| Formula | Space group | Case | Theory | Result | experiment |
|---|---|---|---|---|---|
| C12H14N4O6Zn | P-1 | - | r2SCAN+D3(BJ) | unit-cell parameter a 5.042 angstrom; unit-cell parameter b 6.323 angstrom; lattice parameter c 12.14 angstrom; density 1.810 g/cm³; average nearest-neighbor distance ⟨d_NN⟩ 1.177 angstrom | b = 6.469, c = 12.343 Å (single crystal, 273 K, single-crystal X-ray diffraction, on the paper's own axes) |
| BaSrTa2O6 | P4/mmm | - | DFT (r2SCAN) | unit-cell parameter a 4.067 angstrom; lattice parameter c 8.130 angstrom; density 8.432 g/cm³; average nearest-neighbor distance ⟨d_NN⟩ 2.193 angstrom | - |
| tetragonal BCaNPd | P4/nmm, No. 129 | +3% biaxial strain in the (110) plane | DFT (r2SCAN) | unit-cell parameter a 3.803 angstrom; lattice parameter c 7.837 angstrom; density 5.025 g/cm³; average nearest-neighbor distance ⟨d_NN⟩ 1.884 angstrom; minimum first-shell coordination distance d_min of B 1.371 angstrom; distance from B to its farthest first-shell neighbor 1.371 angstrom | unstrained BCaNPd (tetragonal, P4/nmm): a = 3.774, c = 7.609 Å |
| cubic AuO6ScSr2 | Fm-3m, No. 225 | at 3 GPa | hybrid DFT (HSE06) | unit-cell parameter a 7.974 angstrom; density 6.723 g/cm³; average nearest-neighbor distance ⟨d_NN⟩ 2.133 angstrom; minimum first-shell coordination distance d_min of Sr 2.819 angstrom; distance from Sr to its farthest first-shell neighbor 2.819 angstrom; relative change in volume ΔV/V_0 -1.789 % | - |
| cubic Mo3Sb | Pm-3n, No. 223 | - | DFT (r2SCAN) | unit-cell parameter a 5.095 angstrom; density 10.29 g/cm³; average nearest-neighbor distance ⟨d_NN⟩ 2.623 angstrom; minimum first-shell coordination distance d_min of Sb 2.848 angstrom; distance from Sb to its farthest first-shell neighbor 2.848 angstrom | - |
| hexagonal MoS6W2 | P-6m2, No. 187 | - | r2SCAN+D3(BJ) | unit-cell parameter a 3.167 angstrom; lattice parameter c 19.14 angstrom; density 6.550 g/cm³; average nearest-neighbor distance ⟨d_NN⟩ 2.403 angstrom | - |
| trigonal AsGa3N5Sb3 | P3m1, No. 156 | -0.5% biaxial strain in the (0001) plane | r2SCAN+D3(BJ) | unit-cell parameter a 3.227 angstrom; lattice parameter c 23.00 angstrom; density 5.759 g/cm³; average nearest-neighbor distance ⟨d_NN⟩ 2.039 angstrom; minimum first-shell coordination distance d_min of Sb 2.130 angstrom; distance from Sb to its farthest first-shell neighbor 2.244 angstrom | - |
| rhombohedral O2PbV | R-3m, No. 166 | spins parallel | DFT-PBEsol | unit-cell parameter a 3.086 angstrom; lattice parameter c 20.68 angstrom; density 8.473 g/cm³; average nearest-neighbor distance ⟨d_NN⟩ 2.139 angstrom | - |
| cubic Mn3Pt | Pm-3m, No. 221 | spins 120° order | DFT-PBEsol | unit-cell parameter a 3.671 angstrom; density 12.08 g/cm³; average nearest-neighbor distance ⟨d_NN⟩ 2.596 angstrom | - |
| trigonal BaK2MnO8V2 | P-3m1, No. 164 | +1% biaxial strain in the (11-20) plane | DFT (r2SCAN) | unit-cell parameter a 5.728 angstrom; lattice parameter c 7.431 angstrom; density 3.968 g/cm³; average nearest-neighbor distance ⟨d_NN⟩ 1.953 angstrom; minimum first-shell coordination distance d_min of V 1.684 angstrom; distance from V to its farthest first-shell neighbor 1.735 angstrom | unstrained BaK2MnO8V2 (P-3m1): a = 5.734, c = 7.386 Å (293 K, diffraction) |
| trigonal Bi5S4SbTe5 | P3m1, No. 156 | - | HSE06+D3 | unit-cell parameter a 4.192 angstrom; lattice parameter c 30.02 angstrom; density 7.026 g/cm³; average nearest-neighbor distance ⟨d_NN⟩ 2.915 angstrom; minimum first-shell coordination distance d_min of Te 2.955 angstrom; distance from Te to its farthest first-shell neighbor 3.233 angstrom | - |
| tetragonal Al2Cu2Hf2IrPt | P-4m2, No. 115 | - | DFT (r2SCAN) | unit-cell parameter a 4.430 angstrom; lattice parameter c 6.270 angstrom; density 12.49 g/cm³; average nearest-neighbor distance ⟨d_NN⟩ 2.706 angstrom | - |
| tetragonal C2CuRb | P4/mmm, No. 123 | - | hybrid DFT (HSE06) | unit-cell parameter a 4.568 angstrom; lattice parameter c 4.957 angstrom; density 2.777 g/cm³; average nearest-neighbor distance ⟨d_NN⟩ 1.908 angstrom | a = 4.461, c = 4.918 Å (diffraction) |
| TiVIr6 | P-6m2 | - | DFT (r2SCAN) | unit-cell parameter a 5.446 angstrom; lattice parameter c 4.374 angstrom; density 18.51 g/cm³; average nearest-neighbor distance ⟨d_NN⟩ 2.691 angstrom; minimum first-shell coordination distance d_min of V 2.688 angstrom; distance from V to its farthest first-shell neighbor 2.723 angstrom | - |
| trigonal Pt2SSe5V | P3m1, No. 156 | spins alternating (0001) planes | rVV10 | unit-cell parameter a 3.709 angstrom; lattice parameter c 16.07 angstrom; density 7.527 g/cm³; average nearest-neighbor distance ⟨d_NN⟩ 2.537 angstrom | - |
| rhombohedral In2Li3 | R-3m, No. 166 | - | DFT (r2SCAN) | unit-cell parameter a 4.729 angstrom; lattice parameter c 14.58 angstrom; density 4.419 g/cm³; average nearest-neighbor distance ⟨d_NN⟩ 2.833 angstrom; minimum first-shell coordination distance d_min of Li 2.775 angstrom; distance from Li to its farthest first-shell neighbor 3.297 angstrom | a = 4.748, c = 14.74 Å (diffraction) |
| orthorhombic AuCuPd4Sn2 | Pmmm, No. 47 | - | DFT (r2SCAN) | unit-cell parameter a 3.946 angstrom; unit-cell parameter b 4.002 angstrom; lattice parameter c 8.195 angstrom; density 11.85 g/cm³; average nearest-neighbor distance ⟨d_NN⟩ 2.780 angstrom; minimum first-shell coordination distance d_min of Sn 2.764 angstrom | - |
| rhombohedral Cr2HfN5Ti2 | R3m, No. 160 | +1.6% biaxial strain in the (0001) plane | DFT (r2SCAN) | unit-cell parameter a 3.091 angstrom; lattice parameter c 36.11 angstrom; density 7.472 g/cm³; average nearest-neighbor distance ⟨d_NN⟩ 2.134 angstrom; minimum first-shell coordination distance d_min of Hf 2.205 angstrom; distance from Hf to its farthest first-shell neighbor 2.208 angstrom | - |
| trigonal CrN3VZr | P3m1, No. 156 | -0.75% biaxial strain in the (0001) plane | DFT-PBEsol | unit-cell parameter a 3.016 angstrom; lattice parameter c 7.212 angstrom; density 6.903 g/cm³; average nearest-neighbor distance ⟨d_NN⟩ 2.082 angstrom; minimum first-shell coordination distance d_min of V 2.052 angstrom; distance from V to its farthest first-shell neighbor 2.102 angstrom | - |
| tetragonal Al3CoCu8Ti4 | P4/mmm, No. 123 | at 4 GPa | DFT (r2SCAN) | unit-cell parameter a 2.861 angstrom; lattice parameter c 25.45 angstrom; density 6.694 g/cm³; average nearest-neighbor distance ⟨d_NN⟩ 2.529 angstrom; minimum first-shell coordination distance d_min of Co 2.425 angstrom; distance from Co to its farthest first-shell neighbor 2.425 angstrom | - |
| orthorhombic F3PS | Pmn21, No. 31 | at 4 GPa | HSE06+D3 | unit-cell parameter a 6.076 angstrom; unit-cell parameter b 5.612 angstrom; lattice parameter c 4.472 angstrom; density 2.614 g/cm³; average nearest-neighbor distance ⟨d_NN⟩ 1.596 angstrom; minimum first-shell coordination distance d_min of S 1.852 angstrom | - |
| Se2S | P1 | -1.2% biaxial strain in the (001) plane | HSE06+D3 | unit-cell parameter a 5.775 angstrom; unit-cell parameter b 5.814 angstrom; lattice parameter c 5.941 angstrom; density 3.274 g/cm³; average nearest-neighbor distance ⟨d_NN⟩ 2.207 angstrom; minimum first-shell coordination distance d_min of S 2.181 angstrom | - |
| 6H-SiC | P63mc | - | hybrid DFT (HSE06) | unit-cell parameter a 3.072 angstrom; lattice parameter c 15.07 angstrom; density 3.244 g/cm³; average nearest-neighbor distance ⟨d_NN⟩ 1.881 angstrom; minimum first-shell coordination distance d_min of C 1.880 angstrom; distance from C to its farthest first-shell neighbor 1.889 angstrom | a = 3.073, c = 15.118 Å (hexagonal), density 3.21 g/cm³ (6H) |
| tetragonal AgIn2MnTe4 | I-42m, No. 121 | - | DFT-PBEsol | unit-cell parameter a 6.486 angstrom; lattice parameter c 12.53 angstrom; density 5.689 g/cm³; average nearest-neighbor distance ⟨d_NN⟩ 2.706 angstrom; minimum first-shell coordination distance d_min of In 2.869 angstrom; distance from In to its farthest first-shell neighbor 2.869 angstrom | - |
| monoclinic GaInTa4 | C2/m, No. 12 | +2% biaxial strain in the (001) plane | DFT (r2SCAN) | unit-cell parameter a 9.857 angstrom; unit-cell parameter b 3.484 angstrom; lattice parameter c 6.854 angstrom; density 13.74 g/cm³; average nearest-neighbor distance ⟨d_NN⟩ 2.829 angstrom; minimum first-shell coordination distance d_min of In 2.934 angstrom | - |
| V4C2SnGe | P-6m2 | - | DFT (r2SCAN) | unit-cell parameter a 3.051 angstrom; lattice parameter c 12.46 angstrom; density 6.928 g/cm³; average nearest-neighbor distance ⟨d_NN⟩ 2.211 angstrom | - |
| tetragonal Pt8Ti | I4/mmm, No. 139 | - | DFT (r2SCAN) | unit-cell parameter a 8.358 angstrom; lattice parameter c 3.916 angstrom; density 19.53 g/cm³; average nearest-neighbor distance ⟨d_NN⟩ 2.729 angstrom | a = 8.312, c = 3.897 Å (diffraction) |
| TaPt6Pb | Amm2 | - | DFT (r2SCAN) | unit-cell parameter a 7.999 angstrom; unit-cell parameter b 5.705 angstrom; lattice parameter c 17.35 angstrom; density 19.61 g/cm³; average nearest-neighbor distance ⟨d_NN⟩ 2.749 angstrom; minimum first-shell coordination distance d_min of Pt 2.707 angstrom | - |
| tetragonal GaGeNaO4 | I-4, No. 82 | - | DFT-PBEsol | unit-cell parameter a 5.122 angstrom; lattice parameter c 7.636 angstrom; density 3.802 g/cm³; average nearest-neighbor distance ⟨d_NN⟩ 1.862 angstrom | - |
| hexagonal Mo2NbSe4Te2 | P-6m2, No. 187 | -0.8% uniaxial strain along [11-20] | r2SCAN+D3(BJ) | unit-cell parameter a 3.384 angstrom; lattice parameter c 20.95 angstrom; density 6.881 g/cm³; average nearest-neighbor distance ⟨d_NN⟩ 2.619 angstrom; minimum first-shell coordination distance d_min of Te 2.779 angstrom; distance from Te to its farthest first-shell neighbor 2.780 angstrom | - |
| orthorhombic CsFeLiS2 | Cmme, No. 67 | spins parallel | DFT-PBEsol | unit-cell parameter a 5.592 angstrom; unit-cell parameter b 13.79 angstrom; lattice parameter c 5.760 angstrom; density 3.887 g/cm³; average nearest-neighbor distance ⟨d_NN⟩ 2.585 angstrom | - |
| tetragonal STe4Zn5 | I-4, No. 82 | - | hybrid DFT (HSE06) | unit-cell parameter a 9.486 angstrom; lattice parameter c 5.993 angstrom; density 5.354 g/cm³; average nearest-neighbor distance ⟨d_NN⟩ 2.513 angstrom | - |